HfNb8B12 (Immm) by r2SCAN => unscreened plasma energy of the conduction electrons 4.64 eV, unscreened plasma energy (minimum over polarisation directions) 3.98 eV, position of the lowest plasmon resonance 22.59 eV, percentage of solar radiation absorbed by an opaque slab 41 %, VLT (10 nm film) 23 %, width of the hyperbolic region 0.00 eV
EuMnNH2 (P4/mmm) by r2SCAN => unscreened plasma energy of the conduction electrons 1.94 eV, unscreened plasma energy (minimum over polarisation directions) 0.75 eV, position of the lowest plasmon resonance 13.17 eV, percentage of solar radiation absorbed by an opaque slab 55 %, VLT (10 nm film) 46 %, width of the hyperbolic region 0.00 eV
BaAg2GaS4 (I222) by r2SCAN => unscreened plasma energy of the conduction electrons 1.96 eV, unscreened plasma energy (minimum over polarisation directions) 1.75 eV, position of the lowest plasmon resonance 14.16 eV, percentage of solar radiation absorbed by an opaque slab 79 %, VLT (10 nm film) 83 %, width of the hyperbolic region 0.00 eV
TaFe2Pd (P4/mmm) by r2SCAN => unscreened plasma energy of the conduction electrons 4.08 eV, position of the lowest plasmon resonance 15.22 eV, percentage of solar radiation absorbed by an opaque slab 43 %, VLT (10 nm film) 11 %, width of the hyperbolic region 0.00 eV, ⟨ε2^inter⟩ (800–2500 nm) 27
LaSc2Ru (P4/mmm) by r2SCAN => unscreened plasma energy of the conduction electrons 3.93 eV, unscreened plasma energy (minimum over polarisation directions) 2.93 eV, position of the lowest plasmon resonance 11.56 eV, Q_LSP (−ε′/ε″) at 633 nm 0.32, percentage of solar radiation absorbed by an opaque slab 41 %, VLT (10 nm film) 25 %
Ca2InSn2 (P4/mbm) by r2SCAN => unscreened plasma energy of the conduction electrons 3.92 eV, unscreened plasma energy (minimum over polarisation directions) 3.02 eV, position of the lowest plasmon resonance 11.95 eV, percentage of solar radiation absorbed by an opaque slab 44 %, VLT (10 nm film) 24 %, width of the hyperbolic region 0.17 eV
Rb2Hg7 (P-3m1) by r2SCAN => unscreened plasma energy of the conduction electrons 3.51 eV, unscreened plasma energy (minimum over polarisation directions) 3.44 eV, position of the lowest plasmon resonance 6.54 eV, percentage of solar radiation absorbed by an opaque slab 50 %, VLT (10 nm film) 42 %, width of the hyperbolic region 0.00 eV
CuAuZn4 (C2/m) by r2SCAN => unscreened plasma energy of the conduction electrons 8.54 eV, unscreened plasma energy (minimum over polarisation directions) 8.03 eV, position of the lowest plasmon resonance 11.73 eV, Q_LSP (−ε′/ε″) at 633 nm 1.1, percentage of solar radiation absorbed by an opaque slab 21 %, VLT (10 nm film) 21 %
Rh8Zn (I4/mmm) by r2SCAN => unscreened plasma energy of the conduction electrons 4.89 eV, unscreened plasma energy (minimum over polarisation directions) 4.79 eV, position of the lowest plasmon resonance 8.67 eV, Q_LSP (−ε′/ε″) at 633 nm 0.95, percentage of solar radiation absorbed by an opaque slab 20 %, VLT (10 nm film) 12 %
EuNi2P2 (I4/mmm) by r2SCAN => unscreened plasma energy of the conduction electrons 3.57 eV, unscreened plasma energy (minimum over polarisation directions) 3.32 eV, position of the lowest plasmon resonance 17.62 eV, percentage of solar radiation absorbed by an opaque slab 47 %, VLT (10 nm film) 34 %, width of the hyperbolic region 0.00 eV [measured: plasma energy 3.9 eV (single crystal, infrared reflectivity)]
La3Cu2In7 (R-3m) by r2SCAN => unscreened plasma energy of the conduction electrons 3.34 eV, unscreened plasma energy (minimum over polarisation directions) 3.02 eV, position of the lowest plasmon resonance 11.80 eV, Q_LSP (−ε′/ε″) at 633 nm 0.15, percentage of solar radiation absorbed by an opaque slab 39 %, VLT (10 nm film) 18 %
ScCu2Zn2Ga2 (C2/m) by r2SCAN => unscreened plasma energy of the conduction electrons 5.20 eV, unscreened plasma energy (minimum over polarisation directions) 4.63 eV, position of the lowest plasmon resonance 14.13 eV, Q_LSP (−ε′/ε″) at 633 nm 0.23, percentage of solar radiation absorbed by an opaque slab 35 %, VLT (10 nm film) 23 %
LiO2 (Immm) by r2SCAN => unscreened plasma energy of the conduction electrons 3.39 eV, unscreened plasma energy (minimum over polarisation directions) 2.16 eV, position of the lowest plasmon resonance 5.05 eV, Q_LSP (−ε′/ε″) at 633 nm 1.1, percentage of solar radiation absorbed by an opaque slab 57 %, VLT (10 nm film) 84 %
EuRhAl4Si2 (P4/mmm) by r2SCAN => unscreened plasma energy of the conduction electrons 3.27 eV, unscreened plasma energy (minimum over polarisation directions) 2.98 eV, position of the lowest plasmon resonance 15.94 eV, percentage of solar radiation absorbed by an opaque slab 45 %, VLT (10 nm film) 22 %, width of the hyperbolic region 0.00 eV
MnCuAu2 (Fm-3m) by r2SCAN => unscreened plasma energy of the conduction electrons 6.06 eV, Q_LSP (−ε′/ε″) at 633 nm 0.41, percentage of solar radiation absorbed by an opaque slab 29 %, VLT (10 nm film) 27 %, ⟨ε2^inter⟩ (800–2500 nm) 48
KBaPb4 (F-43m) by r2SCAN => unscreened plasma energy of the conduction electrons 6.26 eV, position of the lowest plasmon resonance 10.36 eV, Q_LSP (−ε′/ε″) at 633 nm 2.0, percentage of solar radiation absorbed by an opaque slab 23 %, VLT (10 nm film) 52 %, ⟨ε2^inter⟩ (800–2500 nm) 20
Mg6RhGa2 (P-62m) by r2SCAN => unscreened plasma energy of the conduction electrons 4.95 eV, unscreened plasma energy (minimum over polarisation directions) 4.70 eV, position of the lowest plasmon resonance 12.39 eV, Q_LSP (−ε′/ε″) at 633 nm 0.67, percentage of solar radiation absorbed by an opaque slab 27 %, VLT (10 nm film) 18 %
EuPd2Cu3 (P6/mmm) by r2SCAN => unscreened plasma energy of the conduction electrons 4.55 eV, unscreened plasma energy (minimum over polarisation directions) 4.43 eV, Q_LSP (−ε′/ε″) at 633 nm 0.41, percentage of solar radiation absorbed by an opaque slab 38 %, VLT (10 nm film) 32 %, width of the hyperbolic region 0.00 eV
Pt9In2Ga (P4/mmm) by r2SCAN => unscreened plasma energy of the conduction electrons 4.17 eV, unscreened plasma energy (minimum over polarisation directions) 3.54 eV, position of the lowest plasmon resonance 22.94 eV, percentage of solar radiation absorbed by an opaque slab 39 %, VLT (10 nm film) 11 %, width of the hyperbolic region 0.00 eV
LaPt3Al2 (Cmcm) by r2SCAN => unscreened plasma energy of the conduction electrons 3.68 eV, unscreened plasma energy (minimum over polarisation directions) 3.12 eV, position of the lowest plasmon resonance 13.90 eV, Q_LSP (−ε′/ε″) at 633 nm 0.22, percentage of solar radiation absorbed by an opaque slab 39 %, VLT (10 nm film) 29 %
Ni2CuB (C2/m) by r2SCAN => unscreened plasma energy of the conduction electrons 4.72 eV, unscreened plasma energy (minimum over polarisation directions) 3.79 eV, position of the lowest plasmon resonance 13.95 eV, Q_LSP (−ε′/ε″) at 633 nm 0.60, percentage of solar radiation absorbed by an opaque slab 36 %, VLT (10 nm film) 29 %
La2MgZn6 (P-3m1) by r2SCAN => unscreened plasma energy of the conduction electrons 4.48 eV, position of the lowest plasmon resonance 12.06 eV, Q_LSP (−ε′/ε″) at 633 nm 0.57, percentage of solar radiation absorbed by an opaque slab 32 %, VLT (10 nm film) 23 %, width of the hyperbolic region 0.00 eV
AgAl6 (R-3) by r2SCAN => unscreened plasma energy of the conduction electrons 8.91 eV, unscreened plasma energy (minimum over polarisation directions) 8.85 eV, position of the lowest plasmon resonance 15.60 eV, Q_LSP (−ε′/ε″) at 633 nm 1.0, percentage of solar radiation absorbed by an opaque slab 14 %, VLT (10 nm film) 9 %
CaFe3Si2 (P6/mmm) by r2SCAN => unscreened plasma energy of the conduction electrons 2.33 eV, unscreened plasma energy (minimum over polarisation directions) 2.19 eV, position of the lowest plasmon resonance 17.20 eV, Q_LSP (−ε′/ε″) at 633 nm 0.11, percentage of solar radiation absorbed by an opaque slab 44 %, VLT (10 nm film) 28 %
Mg3PdCu (Cmcm) by r2SCAN => unscreened plasma energy of the conduction electrons 7.27 eV, unscreened plasma energy (minimum over polarisation directions) 6.89 eV, position of the lowest plasmon resonance 11.67 eV, Q_LSP (−ε′/ε″) at 633 nm 1.0, percentage of solar radiation absorbed by an opaque slab 21 %, VLT (10 nm film) 31 %
Y4NS3 (I4/mmm) by r2SCAN => unscreened plasma energy of the conduction electrons 5.28 eV, unscreened plasma energy (minimum over polarisation directions) 4.02 eV, position of the lowest plasmon resonance 2.52 eV, transparency window width above the plasmon energy 0.52 eV, Q_LSP (−ε′/ε″) at 633 nm 2.7, percentage of solar radiation absorbed by an opaque slab 32 %
Ba4AuIn2 (I4/mmm) by r2SCAN => unscreened plasma energy of the conduction electrons 2.62 eV, unscreened plasma energy (minimum over polarisation directions) 1.67 eV, position of the lowest plasmon resonance 8.69 eV, Q_LSP (−ε′/ε″) at 633 nm 0.48, percentage of solar radiation absorbed by an opaque slab 43 %, VLT (10 nm film) 43 %
CaMg2In5 (I4/mmm) by r2SCAN => unscreened plasma energy of the conduction electrons 6.99 eV, unscreened plasma energy (minimum over polarisation directions) 6.20 eV, position of the lowest plasmon resonance 11.48 eV, Q_LSP (−ε′/ε″) at 633 nm 1.4, percentage of solar radiation absorbed by an opaque slab 17 %, VLT (10 nm film) 18 %
MgAgSb (Pnma) by r2SCAN => unscreened plasma energy of the conduction electrons 1.83 eV, unscreened plasma energy (minimum over polarisation directions) 1.51 eV, position of the lowest plasmon resonance 13.48 eV, onset of interband transitions 0.30 eV, percentage of solar radiation absorbed by an opaque slab 53 %, VLT (10 nm film) 15 %
V6Zn2C (P-62m) by r2SCAN => unscreened plasma energy of the conduction electrons 2.84 eV, unscreened plasma energy (minimum over polarisation directions) 2.20 eV, position of the lowest plasmon resonance 15.13 eV, percentage of solar radiation absorbed by an opaque slab 40 %, VLT (10 nm film) 18 %, width of the hyperbolic region 0.00 eV
CaMgPd (P-62m) by r2SCAN => unscreened plasma energy of the conduction electrons 4.36 eV, unscreened plasma energy (minimum over polarisation directions) 4.17 eV, position of the lowest plasmon resonance 8.80 eV, Q_LSP (−ε′/ε″) at 633 nm 1.6, percentage of solar radiation absorbed by an opaque slab 28 %, VLT (10 nm film) 46 %
LaMgIrIn3 (Pmma) by r2SCAN => unscreened plasma energy of the conduction electrons 3.52 eV, unscreened plasma energy (minimum over polarisation directions) 3.42 eV, position of the lowest plasmon resonance 12.53 eV, percentage of solar radiation absorbed by an opaque slab 45 %, VLT (10 nm film) 19 %, width of the hyperbolic region 0.00 eV